[DFT-PBEsol] Mn₃IrN [#221], under biaxial strain of +1% in the (001) plane (remark: doubtful): N(E) within ~0.2 eV of EF = 1.289 states/eV per atom, strain energy per atom = 4.242 meV/atom, mean in-plane stress σ∥ (positive = tensile) = 6.858 GPa
[DFT (LDA)] AlCu [P-6m2]: N(E) within ~0.2 eV of EF = 0.220 states/eV per atom, avg. Fermi velocity vF = 8.575 10⁵ m/s
[DFT (r2SCAN)] cubic LaFeO3 [Pm-3m]: N(E) within ~0.2 eV of EF = 0.306 states/eV per atom, spin polarisation near the Fermi level = -37.83 %, maximum local spin moment = 3.613 μB; vs measured: LaFeO3 (orthorhombic perovskite, Pnma): ordered moment 4.6 μB (for Fe)
[rVV10] YHfRu₂ [#123]: N(E) within ~0.2 eV of EF = 0.407 states/eV per atom, avg. Fermi velocity vF = 6.909 10⁵ m/s
[rev-vdW-DF2] CrAsCl [#156] (remark: not the ground state): N(E) within ~0.2 eV of EF = 1.284 states/eV per atom, avg. Fermi velocity vF = 1.590 10⁵ m/s, spin polarisation near the Fermi level = 66.12 %, maximum local spin moment = 2.973 μB
[DFT (r2SCAN)] AuCu₄In₃ [#187], at 5 GPa (remark: doubtful): N(E) within ~0.2 eV of EF = 0.350 states/eV per atom
[DFT-PBEsol] BiRuAl₂S₆ [#146], at 5 GPa: N(E) within ~0.2 eV of EF = 0.464 states/eV per atom
[DFT-PBE] PtCu3 [Pm-3m]: N(E) within ~0.2 eV of EF = 0.435 states/eV per atom, modulus of rigidity (Hill average) = 56.08 GPa, polycrystalline Young's modulus (Hill) = 151.4 GPa, C11 = 210.2 GPa, C12 = 147.9 GPa, C44 = 83.02 GPa
[WC] Co₂AgAl [#187]: N(E) within ~0.2 eV of EF = 1.215 states/eV per atom, avg. Fermi velocity vF = 2.136 10⁵ m/s, spin polarisation near the Fermi level = -57.58 %, maximum local spin moment = 1.128 μB
[DFT (r2SCAN)] Au₂Cl₃ [#167]: N(E) within ~0.2 eV of EF = 0.846 states/eV per atom
[PBEsol+D3(BJ)] CsCl-type MgAg, at 2 GPa: N(E) within ~0.2 eV of EF = 0.260 states/eV per atom, avg. Fermi velocity vF = 13.45 10⁵ m/s
[DFT (r2SCAN)] CoF3 [R-3c]: N(E) within ~0.2 eV of EF = 0.748 states/eV per atom, spin polarisation near the Fermi level = -100 %, maximum local spin moment = 3.143 μB; vs measured: ordered moment 4.4 μB (rhombohedral VF3 type, for Co, neutron diffraction)
[DFT-PBE] CoPd [P3m1], no spin: N(E) within ~0.2 eV of EF = 2.785 states/eV per atom
[PBE+D3(BJ)] TaSnS4 [P-6m2]: N(E) within ~0.2 eV of EF = 0.466 states/eV per atom
[DFT-PBE] MoCrC₂ [#194] (remark: doubtful: the average over energy may be far from the value at the Fermi level itself, and can even change the other way): N(E) within ~0.2 eV of EF = 0.318 states/eV per atom
[DFT-PBE] YPdIn [#216]: N(E) within ~0.2 eV of EF = 1.441 states/eV per atom, avg. Fermi velocity vF = 2.650 10⁵ m/s